1. monoclinic Pd-Fe compound PdFe$_2$ (#12), in the MnFe$_2$ lattice: DFT (PBEsol) mean nearest-neighbour distance 2.361 Å, avg. NN distance at the Pd site (12 neighbors) 2.459 Å
2. tetragonal yttrium barium niobium oxide YBa$_2$NbO$_6$ (#123): DFT (PBEsol) mean atomic volume 15 Å3/atom; vs observed: YBa2NbO6 (Fm-3m): volume = 14.99 Å³/atom (diffraction)